formula & symmetry & system & functional & remark & result & experiment \\
\hline
Ru3Ag & Immm & - & r2SCAN+rVV10 & - & density of states within about 0.2 eV of the Fermi level 1.183 states/eV per atom; mean Fermi velocity 2.870 10⁵ m/s & - \\
B$_2$NAs & R3m & keeping the B$_2$NP lattice & DFT (PBE) & - & density of states within about 0.2 eV of the Fermi level 0.058 states/eV per atom & - \\
TaMo$_3$N$_4$ & R-3m & - & r2SCAN+rVV10 & - & density of states within about 0.2 eV of the Fermi level 0.618 states/eV per atom & - \\
PdPt3SiGe3 & Pm & +1.6% biaxial strain in the (010) plane & DFT (PBEsol) & - & density of states within about 0.2 eV of the Fermi level 0.257 states/eV per atom; energy relative to the unstrained cell 4.864 meV/atom; mean in-plane stress, positive in tension 3.072 GPa & - \\
AuITe₂ & Pmma & +1.5% (010) biaxial strain & DFT (PBEsol) & doubtful & density of states within about 0.2 eV of the Fermi level 0.108 states/eV per atom & - \\
CoPt2NiV4 & Pm & - & DFT (PBE) & - & density of states within about 0.2 eV of the Fermi level 0.970 states/eV per atom; spin polarisation near the Fermi level 11.63 %; largest spin moment on one atom 0.912 μB & - \\
Zn$_2$PbSb & Pm & - & DFT (PBE) & - & density of states within about 0.2 eV of the Fermi level 0.403 states/eV per atom; mean Fermi velocity 9.362 10⁵ m/s & - \\
Heusler AuAgZn$_2$ & - & biaxially strained by +1.6% in the (001) plane & DFT (PBE) & - & density of states within about 0.2 eV of the Fermi level 0.235 states/eV per atom; mean Fermi velocity 14.29 10⁵ m/s; mean in-plane stress, positive in tension 0.338 GPa & - \\
Ru$_2$PtCuAl$_2$ & P4/mmm & - & DFT (PBE) & doubtful: the average over energy may be far from the value at the Fermi level itself, and can even change the other way & density of states within about 0.2 eV of the Fermi level 0.953 states/eV per atom & - \\
Si$_2$CGe & R3m & uniaxial strain ∥ [11-20]: -0.75% & GFN1-xTB (tight binding) & - & density of states within about 0.2 eV of the Fermi level 0.126 states/eV per atom; energy relative to the unstrained cell 0.458 meV/atom; uniaxial stress, positive in tension -1.085 GPa & - \\
K2NiF4-type Sr$_2$RuO$_4$ & - & biaxially strained by +1.6% in the (001) plane & DFT (PBE) & - & density of states within about 0.2 eV of the Fermi level 0.511 states/eV per atom; spin polarisation near the Fermi level 3.55 %; largest spin moment on one atom 0.706 μB; energy relative to the unstrained cell 5.358 meV/atom; mean in-plane stress, positive in tension 3.086 GPa & - \\
NbP & Fm-3m & - & DFT-LDA & - & density of states within about 0.2 eV of the Fermi level 0.727 states/eV per atom; mean Fermi velocity 6.743 10⁵ m/s & - \\
ZnPbS$_2$ & P4mm & 3 GPa & DFT-LDA & doubtful & density of states within about 0.2 eV of the Fermi level 0.163 states/eV per atom & - \\
Co$_3$Cu$_3$Sn$_2$ & R3m & - & DFT (PBE) & - & density of states within about 0.2 eV of the Fermi level 1.053 states/eV per atom; spin polarisation near the Fermi level -60.57 %; largest spin moment on one atom 1.514 μB & - \\
CaCuP & P6$_3$/mmc & +1% biaxial strain in (0001), no Poisson relaxation & DFT (PBEsol) & - & density of states within about 0.2 eV of the Fermi level 0.147 states/eV per atom; energy relative to the unstrained cell 2.492 meV/atom & - \\
SnSi$_2$ & Imma & - & r2SCAN meta-GGA & doubtful & density of states within about 0.2 eV of the Fermi level 0.063 states/eV per atom & - \\
AuAl$_3$ & I4/mmm & - & PW91 & - & density of states within about 0.2 eV of the Fermi level 0.343 states/eV per atom; mean Fermi velocity 12.49 10⁵ m/s & - \\
Ni$_6$Si$_2$Ge & P-6 & 15 GPa & r2SCAN meta-GGA & - & density of states within about 0.2 eV of the Fermi level 0.342 states/eV per atom & - \\
VTiGe$_2$ & Amm2 & keeping the HfTiGe$_2$ lattice & DFT (PBEsol) & - & density of states within about 0.2 eV of the Fermi level 0.855 states/eV per atom; mean Fermi velocity 2.588 10⁵ m/s & - \\
MoSiC$_2$ & P3m1 & - & r2SCAN meta-GGA & - & density of states within about 0.2 eV of the Fermi level 0.434 states/eV per atom & - \\
Nb$_3$V$_2$N$_5$ & Amm2 & +2% biaxial strain in (100), no Poisson relaxation & DFT (PBE) & - & density of states within about 0.2 eV of the Fermi level 0.161 states/eV per atom & - \\
Pb$_5$C$_4$Ge & R3m & - & DFT-LDA & - & density of states within about 0.2 eV of the Fermi level 0.167 states/eV per atom & - \\
MgSnAs2 & R3m & +1.5% uniaxial strain along [11-20], other dimensions held & DFT (PBE) & doubtful & density of states within about 0.2 eV of the Fermi level 0.085 states/eV per atom & - \\
VSn$_2$S$_6$ & P-3m1 & +3% [0001] uniaxial strain, lateral dimensions fixed & r2SCAN+rVV10 & - & density of states within about 0.2 eV of the Fermi level 0.285 states/eV per atom; spin polarisation near the Fermi level 95.61 %; largest spin moment on one atom 1.360 μB & - \\
CrTaS$_4$ & P-6m2 & 0.5 GPa & DFT (PBEsol) & - & density of states within about 0.2 eV of the Fermi level 0.436 states/eV per atom & - \\
SnSiTe & P4/nmm & +2.4% biaxial strain in (001), no Poisson relaxation & rev-vdW-DF2 & - & density of states within about 0.2 eV of the Fermi level 0.473 states/eV per atom; mean in-plane stress, positive in tension 2.636 GPa & - \\
InAsS$_4$ & - & atomically thin sheet & DFT (PBE) & doubtful: the average over energy may be far from the value at the Fermi level itself, and can even change the other way & density of states within about 0.2 eV of the Fermi level 0.380 states/eV per atom & - \\
HfMo & Cmmm & - & DFT (PBE) & - & density of states within about 0.2 eV of the Fermi level 1.055 states/eV per atom; mean Fermi velocity 5.354 10⁵ m/s & - \\
Rh$_3$Pb$_2$S$_2$ & R-3m & - & DFT (PBE) & - & density of states within about 0.2 eV of the Fermi level 0.523 states/eV per atom & - \\
Th$_2$BiN$_2$ & I4/mmm & 2 GPa & r2SCAN+SOC & - & density of states within about 0.2 eV of the Fermi level 0.182 states/eV per atom & - \\
Ag & - & - & PW91+SOC & - & density of states within about 0.2 eV of the Fermi level 0.268 states/eV per atom; mean Fermi velocity 14.27 10⁵ m/s & - \\
rock-salt TiC & Fm-3m & - & AM05 & - & density of states within about 0.2 eV of the Fermi level 0.152 states/eV per atom; mean Fermi velocity 5.525 10⁵ m/s; shear modulus (Hill average) 189.8 GPa; Young's modulus (Hill average) 461.4 GPa; elastic constant C11 564.8 GPa; elastic constant C12 123.2 GPa & shear modulus = 182 GPa (cubic, 293 K, polycrystal average from single-crystal data), Young's modulus = 430 GPa (298 K), C11 = 512 GPa (single crystal), C12 = 113 GPa \\